[MS2] La2RuAlO6 (space group I4/m, no. 87): density of states within about 0.2 eV of the Fermi level = 0.340 states/eV per atom, spin polarisation near the Fermi level = -95.89 %, largest spin moment on one atom = 0.733 μB
[GGA-PBEsol] BaSrTi2O6 (space group P4mm), +1% biaxial strain in the (110) plane: calculated band gap = 1.8 eV [experimental value: Ba0.5Sr0.5TiO3 (alloy, Pm-3m): optical gap 3.2 eV (film, spin-coated at 8000 rpm on Si, annealed at 850 C, Tauc plot from reflectance)]
[GGA-PBEsol] Ba2SiVS6 (space group P-3m1, no. 164), at the lattice parameters of Ba2TiVS6: density of states within about 0.2 eV of the Fermi level = 0.378 states/eV per atom
[rev-vdW-DF2] CuGeSb2S5 (space group P3m1, no. 156), biaxially strained by +1% in the (0001) plane: strain normal to the (0001) plane = -1.037 %
[DFT-LDA] GeBiSbTe4, nanosheet: ionization potential = 5.3 eV
[PBE+D3(BJ)] Ca6O4SeS (space group P-3m1, no. 164): calculated band gap = 1.2 eV
[GLLB-SC] 2H-CuScO2 (space group P63/mmc), -2% biaxial strain in the (0001) plane (remark: doubtful): hole mass (harmonic mean over directions) = 5.562 m_e
[GGA-PBEsol] CeRu2Si2 (space group I4/mmm, no. 139), ε_biax = -1.5% in the (001) plane, all other strains zero: lowest optical phonon at the zone centre (negative if imaginary) = 124.7 cm⁻¹
[PBE+U] Eu3Ni4Ga4 (space group I-43m, no. 217): volume = 19 Å³ per atom [experimental value: volume 19.21 Å³/atom (diffraction)]
[DFT-LDA] ilmenite-type magnesium metastannate (space group R-3, no. 148): hole mass (harmonic mean over directions) = 1.808 m_e
[DFT-LDA] Hf2TiN3 (space group C2/c, no. 15) (remark: doubtful: it includes the strain energy of another functional's geometry): energy relative to the Immm order = -1.001 meV/atom
[HSE06@PBE] CdSn3O4, nanosheet (remark: doubtful): ionization potential = 5.8 eV
[GGA-PBE] LaSH (space group P4/nmm): bulk modulus = 73 GPa
[PBE+D3] InAlAsSb (space group Pm), +2.25% uniaxial strain along [100], other dimensions held: energy relative to the unstrained cell = 4.191 meV/atom, uniaxial stress, positive in tension = 1.996 GPa
[MS2] hafnium(IV) sulfide, nanosheet, +3% in-plane biaxial strain: ionization potential = 6.8 eV
[GGA-PBE] LaScSi (space group I4/mmm, no. 139): formation energy = -0.6 eV per atom